DFT results

A neutral F vacancy in LiF2H (space group R-3m) (under -2% of biaxial strain in the (0001) plane (on the ordered crystal's own axes), 32-atom cell) was studied in GGA-PBE (remark: doubtful), where its largest spin moment on one atom equals 0.314 μB.
rocksalt ScS was studied in MACE-MPA-0 (machine-learned potential), where its volume equals 17.6 Å³/atom. Experiment gives ScS (Fm-3m) a volume of 17.23 Å³/atom (diffraction).